C32H30O8S2 in P-1, at 1 GPa by M05-2X → calculated smallest direct gap 3.298 eV
monoclinic tetrathiafulvalene (C6H4S4), +0.5% biaxial strain in the (001) plane by BEEF-vdW → calculated smallest direct gap 1.379 eV
ZnHg3S2Se2 in Fmm2 by hybrid DFT (HSE06) → calculated smallest direct gap 0.645 eV, hole mass (harmonic mean over directions) 0.159 m_e
Ca2ZrTiN4 in P4mm by hybrid DFT (HSE06) → calculated smallest direct gap 2.145 eV
C56H62Si2 in P-1 by r²SCAN+D3(BJ) → calculated smallest direct gap 1.418 eV
MgCdZn4Se6 in Cm, on the lattice of MgCdZn4S6 by hybrid DFT (HSE06) → calculated smallest direct gap 3.008 eV
AsSe in P21/c, at 4 GPa by r²SCAN+rVV10 → calculated smallest direct gap 1.217 eV
cyclohexasulfur (S), at 1 GPa by evGW0@r²SCAN → calculated smallest direct gap 3.979 eV
InS in Pnnm by GLLB-SC → calculated smallest direct gap 2.745 eV [experiment: smallest direct gap 2.58 eV (orthorhombic, single crystal, 10 K, optical absorption)]
SnWO5 in C2, +3% uniaxial strain along [010] by optPBE-vdW → calculated smallest direct gap 2.532 eV
SOI2 in P21/m by v2-sregTM → calculated smallest direct gap 1.386 eV
Al4PAsSb2 in Amm2, at 1 GPa by B3PW91 → calculated smallest direct gap 1.739 eV